First-principles data

r2SCAN+U gives orthorhombic Cs2MnO4 [Pnma, No. 62] a formation energy from the elements of -1.7 eV per atom.

r2SCAN gives KVMoO6 [Pnma] a formation energy from the elements of -2.3 eV per atom.

PBE predicts that monoclinic BeCrBO4 [C2/m, No. 12] has a largest atom-resolved magnetic moment of 2.42 μB, a magnetization of 0.00 T and a ferromagnetic stabilization energy relative to the lowest competing magnetic order of -5 meV per magnetic atom.

HSE06 predicts that monoclinic KNaB2O4 [P2_1/m, No. 11] has a theoretical minimum direct band gap of 5.82 eV and a D_calc of 2.20 g/cm^3.

r2SCAN predicts that VIr3Ge4 [Pm] has a formation energy from the elements of -0.3 eV per atom.

HSEsol gives hexagonal KCdP [P-6m2, No. 187] a magnetization M of 0.0 μ_B/atom.

PET-OMat, by heating in classical dynamics gives MnRhPtZn [P4mm] (temperature: 1200) a first structural phase transition temperature (change in average-structure symmetry, MD with a universal MLIP) of 112 K.

PBE gives cubic FeF2 [Fm-3m, No. 225] a largest atom-resolved magnetic moment of 3.50 μB, a magnetization of 0.00 T and a ferromagnetic stabilization energy relative to the lowest competing magnetic order of -29 meV per magnetic atom. When FeF2 (amorphous) is measured, the saturation moment per atom is 1.3 μB (film, approximate; saturated at high field, below 21 K, magnetization). When FeF2 (rutile, P42/mnm) is measured, the ordered moment is 4.05 μB (powder, for Fe, neutron diffraction).

PBE gives LaF3 [Fm-3m] a D_calc of 6.44 g/cm^3 and a cohesive energy of 5.89 eV per atom. When LaF3 (P-3c1) is measured, the density is 5.936 g/cm³ and the cohesive energy is 6.13 eV per atom (heats of formation).

PBE predicts that LiYSe2 [P63mc] has a magnetization M of 0.0 μ_B/atom.

r2SCAN+rVV10 predicts that triclinic V2Mo2O11 [P-1, No. 2] has a G of 48 GPa and a Young's modulus E of 125 GPa.

PBEsol+DMFT at 600 K gives Ba4CoO5 [P4/nmm] (double counting: following, kelvin: 600) a magnetic-ion contribution to the states at the poorer edge of the DMFT gap (0 if there is no gap or a wide band sets it) of 0.0 %.